DFT results

Sr4CuAg3Zn2 (Cm), +2% biaxial strain in the (001) plane, other dimensions held by PBEsol → average DOS within approximately ±0.2 eV of the Fermi level 0.514 states/eV per atom, energy difference ΔE with respect to the unstrained lattice 5.033 meV atom⁻¹, mean in-plane stress σ∥ (positive = tensile) 1.498 GPa
SnPtCd (F-43m) by r2SCAN → atomic volume 21.7 Å3/atom
Si3C2Ge (Cm), +0.75% biaxial strain in the (001) plane by PBEsol → atomic volume 13.3 Å3/atom
cubic Cu3N by r2SCAN → atomic volume 13.6 Å3/atom [experiment: volume 13.87 Å³/atom (diffraction)]
PdCaBN (P4/nmm), +2% biaxial strain parallel to (110) by r2SCAN → theoretical bandgap 0.00 eV
Ni5Co3Ti (Imm2) by OFR2 → magnetization M 0.66 Bohr magnetons per atom
Nb2LiKO6 (R3) by HSE06 → theoretical bandgap 5.59 eV
BaGe3Te4 (Pm), +1.5% biaxial strain in the (100) plane, other dimensions held by PET-OMat-S (machine-learned potential) → energy difference ΔE with respect to the unstrained lattice 2.935 meV atom⁻¹, mean in-plane stress σ∥ (positive = tensile) 0.935 GPa
LaFCl2 (P63/mmc) by HSE12s → theoretical bandgap 6.13 eV
WPbO4 (I41/amd) by SevenNet-0 (machine-learned potential) → VRH shear modulus G 16.34 GPa, VRH Young's modulus 45.30 GPa, elastic tensor component C11 110.3 GPa, elastic tensor component C12 34.71 GPa, elastic tensor component C13 49.65 GPa, elastic tensor component C33 111.5 GPa
C2H9N11O8 (C2/c), 1.5 GPa by r²SCAN+D3(BJ) → theoretical bandgap 3.18 eV
IrNTe (P21/c) by HSE06 → theoretical bandgap 1.65 eV
VHfSeTe3 (Pm) by HSE06 → theoretical bandgap 0.00 eV
B2GaAl2N5 (I-4m2) by mBJ → CBM effective mass 0.46 m_0
Heusler PbPd2Sc by AM05 → atomic volume 17.8 Å3/atom
Ga2Mo3 (P4/mbm) by LAK → R at 589 nm 45.74 %, refractive index at 589 nm 3.380, extinction coefficient κ (λ = 589 nm) 2.394, refractive index at 193 nm 1.441, extinction coefficient κ (λ = 193 nm) 1.718
NiIr8 (I4/mmm), under uniaxial strain of -1.5% in the [100] direction by HSEsol+SOC → theoretical bandgap 0.00 eV
GaIn3NSb3 (Pm) by PET-MAD-S 1.6 (machine-learned potential) → enthalpy of formation -0.05 eV per atom
AlLa2Si (Amm2) by PBEsol → theoretical bandgap 0.00 eV
K3RbMgP2 (R3m) by PET-MAD-S 1.6 (machine-learned potential) → VRH shear modulus G 6.35 GPa, VRH Young's modulus 16.88 GPa, elastic tensor component C11 27.80 GPa, elastic tensor component C12 11.33 GPa, elastic tensor component C13 8.73 GPa, elastic tensor component C33 36.55 GPa
CuPt4Ni3 (P4/mmm), under uniaxial strain of +1% in the [001] direction by HSE06 → magnetization M 0.58 Bohr magnetons per atom
WZr8 (I4/mmm), -1% biaxial strain parallel to (001) by r2SCAN → lattice parameter a 10.73 Å, cell parameter along the c axis 3.450 Å, ρ_calc 7.643 g cm⁻³, ⟨dNN⟩ 2.965 Å, minimum first-shell distance around Zr 2.888 Å, maximum distance from Zr to its first-shell neighbors 3.729 Å
Co3MoSi2 (P4/mmm) by SevenNet-l3i5 (machine-learned potential) → elastic tensor component C44 156.2 GPa, Poisson's ratio (Voigt–Reuss–Hill average) 0.378, isotropic aggregate VP 7.472 km/s, polycrystalline transverse sound velocity 3.311 km/s, Debye temperature from elastic constants 492.0 K
In4S4TeSe (Cm) by HSE06+D3 → average distance from the In site to the atoms in its nearest-neighbour shell 2.595 Å